{"compound": "KIn3S5", "space_group": "C2/m", "method": "r²SCAN", "energy separation between the two highest valence bands [eV]": 0.00}
{"compound": "Ba4CaSe5", "space_group": "R-3m", "method": "r²SCAN+rVV10", "E_f [eV/atom]": -2.36}
{"compound": "Lu2Eu3Sb3O14", "space_group": "R-3m, no. 166", "method": "r²SCAN", "cell volume per atom [Å³ per atom]": 13.4}
{"compound": "Al2Fe", "space_group": "Pnma, no. 62", "method": "r²SCAN", "largest local spin moment inside an integration sphere [μB]": 1.79, "energy change from the most favourable altermagnetic order to the most favourable competing order [meV per magnetic atom]": -68}
{"compound": "MnCu5Al2", "space_group": "P4/mmm", "method": "r²SCAN", "net magnetic moment μ [μB per atom]": 0.00}
{"compound": "Cu3Cr2Sb4", "space_group": "P6_3/mmc, no. 194", "method": "r²SCAN", "electric field gradient V_zz at Cu [×10²¹ V/m²]": 2.48, "η_Q(Cu)": 0.73, "modulus of the copper nuclear quadrupole coupling e²Qq/h [MHz]": 13.2, "position of the highest-frequency peak in the copper NQR spectrum [MHz]": 7.17}
{"compound": "TcCs2ICl5", "space_group": "I4mm, no. 107", "method": "r²SCAN+rVV10", "energy separation to the next valence band of the same spin [eV]": 0.00}
{"compound": "Ti3IrPd2", "space_group": "P4/mmm", "method": "r²SCAN", "largest local spin moment inside an integration sphere [μB]": 0.69}
{"compound": "SnAuAg4", "space_group": "Amm2, no. 38", "method": "r²SCAN", "CIE L*": 90, "a* (CIELAB colour)": 0.00, "b* value": 8, "chroma C*": 8}
{"compound": "HgGa2Po4", "space_group": "I-4", "method": "r²SCAN+rVV10", "m_e* (∥ ab) [m₀]": 0.020, "m_e* along c [m₀]": 0.084}
{"compound": "PtCuBiS3", "space_group": "P2_12_12_1, no. 19", "method": "r²SCAN", "elastic stiffness constant C11 [GPa]": 80.9, "elastic stiffness constant C12 [GPa]": 51.8, "elastic stiffness constant C13 [GPa]": 65.1, "elastic stiffness constant C22 [GPa]": 109, "elastic stiffness constant C23 [GPa]": 60.2, "elastic stiffness constant C33 [GPa]": 115}
{"compound": "Y3AlN2", "space_group": "P63/mmc", "method": "r²SCAN", "bulk modulus K [GPa]": 109}
{"compound": "K2Mn(SO4)2·2H2O", "space_group": "P-1, no. 2", "method": "r²SCAN+U", "K 3p orbital occupancy per atom": 6.0, "VBM-referenced center of mass of the occupied K 3p partial DOS [eV]": -11.99, "Mn 3d orbital occupancy per atom": 5.2, "VBM-referenced center of mass of the occupied Mn 3d partial DOS [eV]": -1.93, "H 1s orbital occupancy per atom": 0.4, "VBM-referenced center of mass of the occupied H 1s partial DOS [eV]": -8.34}
{"compound": "tephroite (Mn2SiO4)", "method": "r²SCAN+U", "bulk modulus divided by modulus of rigidity": 2.43, "longitudinal sound velocity [km/s]": 6.96, "shear sound velocity [km/s]": 3.59, "Debye-averaged speed of sound [km/s]": 4.01, "Debye temperature [K]": 528, "κ_min [W/m·K]": 1.5, "experiment": "longitudinal speed of sound 6.99 km/s (300 K, isotropic average, from elastic constants), transverse speed of sound 3.636 km/s (olivine, single crystal, 298 K, Hill average of single-crystal constants, resonance), mean speed of sound 4.05 km/s (measured elastic constants), Debye temperature 535 K (300 K, from elastic constants)"}
{"compound": "Rb5CsH6", "space_group": "C2/m, no. 12", "method": "r²SCAN+rVV10", "electron effective mass along a direction 10° from the reciprocal axis c* [m₀]": 0.45, "electron effective mass along a direction 10° from [100] [m₀]": 0.52, "b-axis electron effective mass [m₀]": 0.56}
{"compound": "GaZnMg2Sr", "space_group": "I4mm, no. 107", "method": "r²SCAN", "cell volume per atom [Å³ per atom]": 24.1}